Simulation summary

| Compound | Space group | System | Method | Remark | Result | observed |
|---|---|---|---|---|---|---|
| trigonal CoNiW2As4 | P-3m1, trigonal | - | PBEsol+DMFT | - | largest lasting moment of a d shell in the paramagnet 0.119 μB; largest instantaneous moment of a d shell 1.334 μB; mass enhancement of the quasiparticles 1.164 | - |
| tetragonal Y2ScGaN | P4/mmm, tetragonal | - | DFT-PBEsol | - | formation energy -1.12 eV per atom | - |
| trigonal TaTi5C4Si2 | P3m1, trigonal | - | SevenNet-l3i5 (machine-learned potential) | - | shear modulus (Hill average) 104.9 GPa; Young's modulus (Hill average) 265.0 GPa; elastic constant C11 323.9 GPa; elastic constant C12 121.6 GPa; elastic constant C13 121.3 GPa; elastic constant C33 306.9 GPa | - |
| monoclinic Cs3RbPd2Te4 | C2, monoclinic | at 4 GPa | rev-vdW-DF2 | - | volume 33.5 Å³ per atom | - |
| monoclinic Cd6SeSTe4 | C2, monoclinic | - | DFT-HSE06 | - | mean distance from the Cd site to its first shell of neighbours 2.759 Å | - |
| orthorhombic TiNiGe | Pnma, orthorhombic | - | PBEsol+DMFT | - | largest lasting moment of a d shell in the paramagnet 0.100 μB; largest instantaneous moment of a d shell 1.626 μB; mass enhancement of the quasiparticles 1.224 | - |
| orthorhombic CdVO3 | Cmcm, orthorhombic | - | PET-OMat-S (machine-learned potential) | - | shear modulus (Hill average) 22.32 GPa; Young's modulus (Hill average) 62.10 GPa; Poisson's ratio (Hill average) 0.391; longitudinal speed of sound in a polycrystal 5.491 km/s; transverse speed of sound in a polycrystal 2.320 km/s; elastic Debye temperature 304.1 K | - |
| rhombohedral YSc2In2N5 | R-3m, rhombohedral | -0.75% biaxial strain in the (0001) plane | DFT-HSE06 | - | calculated smallest direct gap 2.926 eV | - |
| tetragonal Ti2MoGa | P4/mmm, tetragonal | on the lattice of Ti2MoAl | DFT-r2SCAN | - | mean distance to the nearest neighbour 2.738 Å; mean distance from the Ga site to its 14 nearest neighbours 2.959 Å | - |
| tetragonal SiC | P42/mnm, tetragonal | -2% uniaxial strain along [100] | GW (G0W0@r2SCAN) | - | calculated band gap 3.12 eV | unstrained SiC (6-layer polytype, P63mc): band gap = 3.02 eV (an indirect gap, less the exciton's binding energy, at 4.2 K, by photoluminescence) |
| wurtzite BP | - | +1.5% biaxial strain in the (11-20) plane | DFT-r2SCAN | without LO-TO splitting | highest zone-center phonon 804 cm⁻¹ | unstrained BP (zinc blende, F-43m): highest zone-centre phonon = 794 cm⁻¹ (300 K, Raman scattering) |
| hexagonal ReCoGe | P63/mmc, hexagonal | - | DFT-r2SCAN | without LO-TO splitting | highest zone-center phonon 285 cm⁻¹ | - |